First-principles data

hybrid DFT (HSE06) gives monoclinic Al2Ti2O7 (space group C2/c, monoclinic) (+1.5% uniaxial strain along [001]) a calculated band gap of 5.37 eV.
r2SCAN+D3(BJ) gives Se2F (space group C2/m) a hole mass (harmonic mean over directions) of 0.499 m_e.
DFT-LDA gives rhombohedral Sn5Ge2Pb3 (space group R3m, rhombohedral) an energy of formation of 0.19 eV/atom.
DFT-LDA gives PtCu5Al6 (space group Cmmm) a calculated band gap of 0.00 eV.
vdW-DF2 predicts that orthorhombic CdH2F4 (space group Fddd, orthorhombic) has a calculated smallest direct gap of 4.227 eV.
DFT (r2SCAN) gives alpha-Ti3AlC2 (+1.5% shear strain between [1-100] and [0001]) a density of states within about 0.4 eV of the Fermi level of 0.298 states/eV per atom, an energy relative to the unstrained cell of 1.144 meV/atom and a shear stress of 1.938 GPa.
vdW-DF-cx predicts that tetragonal ZnOsPd6 (space group P4/mmm, tetragonal) has a density of states within about 0.2 eV of the Fermi level of 0.990 states/eV per atom.
hybrid DFT (HSE06) predicts that Cu2NiSn (space group P4/mmm) (-1.5% uniaxial strain along [110]) has a volume of 13.6 Å³/atom. As measured, unstrained Cu2NiSn (Fm-3m) has a volume of 13.26 Å³/atom (diffraction).
DFT (PBEsol) predicts that orthorhombic In4GaB2P7 (space group Imm2, orthorhombic) has an onset of strong absorption (10 per μm) of 1.995 eV, a reflectance at 589 nm of 39.64 %, a refractive index at 589 nm of 4.312, an extinction coefficient at 589 nm of 0.597, a refractive index at 193 nm of 1.221 and an extinction coefficient at 193 nm of 2.578.
DFT (PBEsol) gives orthorhombic MnCoSi (space group Pnma, orthorhombic) a net moment of 1.08 μB/atom.
DFT (PBEsol) gives tetragonal SrAg2S2 (space group I4/mmm, tetragonal) (remark: doubtful) a hole mass (harmonic mean over directions) of 0.574 m_e.
r2SCAN+SOC predicts that tetragonal ZrAu4 (space group I4/m, tetragonal) (remark: doubtful: it includes the strain energy of another functional's geometry) has an energy of formation of -0.47 eV/atom.
DFT (r2SCAN) predicts that orthorhombic Cd3HgSe2Te2 (space group Amm2, orthorhombic) has a hole mass (harmonic mean over directions) of 0.124 m_e and a median energy of the optical transitions of 4.038 eV.
r2SCAN0 gives monoclinic Na2AlNiO4 (space group P2/m, monoclinic) (remark: not the ground state) a largest spin moment on one atom of 1.037 μB.
M06-SX gives orthorhombic SrCa2Cr3Ni3P6 (space group F222, orthorhombic) (at 6 GPa) a density of states within about 0.4 eV of the Fermi level of 0.242 states/eV per atom.
v2-sregTM predicts that cubic Cr6SnPb (space group Pm-3, cubic) has a density of states within about 0.2 eV of the Fermi level of 1.014 states/eV per atom.
DFT-LDA predicts that rhombohedral Ga4B3As7 (space group R3, rhombohedral) (remark: doubtful: it includes the strain energy of another functional's geometry) has an energy of formation of -0.08 eV/atom.
DFT (PBEsol) gives rhombohedral Ca3RuS6 (space group R-3c, rhombohedral) a calculated band gap of 0.00 eV.
DFT (r2SCAN) predicts that CsIF6 (space group R-3) has a calculated smallest direct gap of 4.419 eV.
vdW-DF-cx predicts that monoclinic InAsO4 (space group P21/c, monoclinic) has a mean electron mass of 0.19 m_e.
DFT (r2SCAN) gives Sc3TiO2 (space group P63/mmc) (at 6 GPa) a volume of 13.8 Å³/atom.
r2SCAN+D3(BJ)-ATM predicts that FeB-type TiSi (+1.5% shear strain between [010] and [001]) has a density of states within about 0.2 eV of the Fermi level of 0.274 states/eV per atom, an energy relative to the unstrained cell of 1.057 meV/atom and a shear stress of 1.545 GPa.
rVV10 gives monoclinic C6H8N2O2 (space group P21/c, monoclinic) (-2% biaxial strain in the (010) plane) a volume of 8.2 Å³/atom. Experimentally, unstrained C6H8N2O2 (P21/c) has a volume of 8.64 Å³/atom (173 K, diffraction).
TM predicts that orthorhombic LiCu2TaSeS3 (space group Imm2, orthorhombic) (remark: doubtful: it includes the strain energy of another functional's geometry) has an energy relative to the Cm order of 1.513 meV/atom.